First-principles data

## tetragonal SrLa2Be2P4ON10 (P4bm)
r2SCAN results
volume per atom: 12 A^3/atom

## monoclinic NaBiNb4O4F16 (C2)
r2SCANh results
volume per atom: 15 A^3/atom

## orthorhombic Y3Ni4Be2B6 (Pmmm)
r2SCAN results
volume per atom: 11 A^3/atom

## orthorhombic MgZnSb2 (Pca2_1)
r2SCAN results
volume per atom: 26 A^3/atom

## rhombohedral Zn3Ge2Te5 (R3m)
r2SCAN+rVV10 results
volume per atom: 28 A^3/atom

## monoclinic La3TaV2O12 (C2/c)
r2SCAN results
volume per atom: 14 A^3/atom

## rhombohedral CdGa12P12S (R3)
r2SCANh results
volume per atom: 21 A^3/atom

## hexagonal vanadium dioxyfluoride (VO2F) (P6_3/m)
r2SCAN results
volume per atom: 14 A^3/atom

## hexagonal BaZn(BO3)F (P-6)
PBEsol results
volume per atom: 13 A^3/atom
lab value: volume = 13.59 Å³/atom (diffraction)

## tetragonal ThSnN (P4/nmm)
r2SCAN+rVV10 results
volume per atom: 23 A^3/atom

## tetrafluoromethane phase II
rev-vdW-DF2 results
volume per atom: 13 A^3/atom
lab value: volume = 13.28 Å³/atom (diffraction)

## cubic Zr3NiAl2N (Fd-3m)
r2SCAN results
volume per atom: 16 A^3/atom

## chalcopyrite cadmium germanium arsenide (I-42d)
HSE06 results
volume per atom: 25 A^3/atom

## Bi2SeS2 (Pnma)
r2SCAN+rVV10 results
volume per atom: 27 A^3/atom

## orthorhombic NbNiGe (Pnma), no spin
r2SCAN results
volume per atom: 14 A^3/atom

## hexagonal WB2S4 (P6_3/mmc)
r2SCAN+rVV10 results
volume per atom: 16 A^3/atom

## rhombohedral CaYZnGaAs2O2 (R3m)
r2SCAN+rVV10 results
volume per atom: 18 A^3/atom

## tetragonal RuPt2 (P4/nmm)
r2SCAN+rVV10 results
volume per atom: 15 A^3/atom

## Ca2Ti3O8 (C2/m)
r2SCAN+rVV10 results
volume per atom: 12 A^3/atom

## monoclinic Ba6Y17InO32 (Pm)
r2SCAN+rVV10 results
volume per atom: 15 A^3/atom

## BeZrTe (P-3m1)
r2SCAN results
volume per atom: 21 A^3/atom

## orthorhombic vanadium monoxide (VO) (Cmcm)
r2SCAN+U results
volume per atom: 10 A^3/atom
lab value: VO (Fm-3m): volume = 8.74 Å³/atom (diffraction)

## tetragonal ScCuAl4 (P4/mmm)
r2SCAN results
volume per atom: 16 A^3/atom

## LiNbMoO6 (R3)
r2SCANh results
volume per atom: 12 A^3/atom

## monoclinic IrAl4 (C2/m)
r2SCAN results
volume per atom: 16 A^3/atom

## rhombohedral HfSnS3 (R-3)
r2SCAN results
volume per atom: 26 A^3/atom
lab value: HfSnS3 (Pnma): volume = 23.42 Å³/atom (diffraction)

## cubic In3SiS4 (I-43m)
r2SCAN results
volume per atom: 24 A^3/atom

## TlYTe2 (R-3m)
r2SCAN results
volume per atom: 35 A^3/atom

## cubic TiTa7 (Pm-3)
r2SCAN results
volume per atom: 18 A^3/atom

## K3SrTe (P4/nmm)
r2SCAN results
volume per atom: 62 A^3/atom

## orthorhombic Li2RhH3 (Immm)
r2SCAN results
volume per atom: 8 A^3/atom

## Cs3KRe2N6 (C2/m)
r2SCAN results
volume per atom: 23 A^3/atom